CsLi2TeI (I4mm); r²SCAN-L; effective mass of electrons: 0.46 m₀
Ru2Cu3 (I4/mmm); DFT-PBEsol; mean atomic volume: 12.3 Å^3/atom
Zn3BiClI2 (Pm); LMBJ; effective mass of electrons: 0.22 m₀
Sb2Se2Te (R3m), -1% uniaxial strain along [0001]; DFT (LDA); elastic strain energy: 0.350 meV/atom; uniaxial stress σ (positive in tension): -0.424 GPa
YFO (R-3c), constrained to the LaFeO3 lattice; PBEsol+DMFT; maximum PM-phase persistent d-shell moment: 4.686 μ_B; maximum instantaneous local moment of a d shell: 4.715 μ_B
MgCu2HfTe4 (I-42m), (001) in-plane biaxial strain of -3%; DFT-PBEsol (remark: doubtful); average high-frequency dielectric constant: 10.66; orientationally averaged refractive index in the long-wavelength limit: 3.266
orthorhombic antimony(III) selenide, -3% equibiaxial strain in (100), other strain components zero; r²SCAN+D3(BJ) (remark: without LO-TO splitting); highest Γ-point phonon frequency: 232 cm⁻¹ [expt.: Sb2Se3 (Pnma): highest zone-centre phonon = 213 cm⁻¹ (at 300 K, by Raman spectroscopy, on a single crystal)]
BaAg2Ge2 (I4/mmm); DFT (r2SCAN); mean atomic volume: 23.0 Å^3/atom [expt.: volume = 22.42 Å³/atom (diffraction)]
Ti3Co2IrAl6 (Cmmm); DFT (r2SCAN); calculated energy band gap: 0.00 eV
Cs2ZnGeTe4 (I-42m); hybrid DFT (HSE06); frequency of the lowest Γ-point optical mode (negative values denote imaginary frequencies): 33.64 cm⁻¹
NaCdAsO4 (I-4); DFT (r2SCAN); frequency of the lowest Γ-point optical mode (negative values denote imaginary frequencies): 96.22 cm⁻¹; average high-frequency dielectric constant: 2.744; orientationally averaged refractive index in the long-wavelength limit: 1.657; refractive index difference n_e − n_o: 0.075
TlCdRhBr6 (P312); rMS-RPBEl; effective mass of electrons: 1.06 m₀